crystal  symmetry  system  theory  remark  result  experimental value
MoSeTe  -  sheet, +2.4% biaxial strain in its plane  HSE06@PBE  -  ionization potential 5.24 eV  -
Sr₃NiIrO₆  R-3c, No. 167  -  CHGNet 0.3.0 (machine-learned potential)  -  volume 13.8 Å³/atom  -
CoZn3Fe8O16  P-4m2  -  PBE+U  -  magnetic moment 1.32 μB/atom  -
GeSi₃O₈  P2/m, No. 10  +3% uniaxial strain along [100]  rigid-ion Morse (force field)  -  energy relative to the unstrained cell 8.052 meV/atom; uniaxial stress, positive in tension 9.716 GPa  -
Ag₅CuSn₂  Pmm2, No. 25  +6.75% shear strain between [010] and [100]  MACE-MPA-0 (machine-learned potential)  -  energy relative to the unstrained cell 4.525 meV/atom; shear stress 1.143 GPa  -
polar orthorhombic ZrO₂  -  -2% biaxial strain in the (001) plane  DFT-r2SCAN  -  calculated smallest direct gap 4.376 eV  unstrained ZrO2 (monoclinic, P21/c): smallest direct gap 5.3 eV (electron energy loss spectroscopy)
Cd₄ZnSe₅  I-4m2, No. 119  +0.8% uniaxial strain along [001]  DFT-PBEsol  -  electron effective mass 0.06 m_e  -
GeSiS₄  I-4, No. 82  -  SevenNet-l3i5 (machine-learned potential)  -  lowest optical phonon at the zone centre (negative if imaginary) 89.33 cm⁻¹  -
Al₄SbPS₃  P-6m2, No. 187  -  PET-OMAD-S (machine-learned potential)  -  elastic constant C11 147.0 GPa; elastic constant C12 73.44 GPa; elastic constant C13 38.84 GPa; elastic constant C33 113.6 GPa; elastic constant C44 -9.89 GPa  -
Al2PAs  R3m  +3.6% biaxial strain in the (0001) plane, other dimensions held  DFT-PBEsol  -  static dielectric constant 11.7  -
FeNi₅O₆  C2/m, No. 12  +2% biaxial strain in the (001) plane  SevenNet-0 (machine-learned potential)  not the ground state  volume 9.8 Å³/atom  -
Ti2AlC4  Fd-3m  at 9 GPa  DFT-PBEsol  -  volume 11.2 Å³/atom  -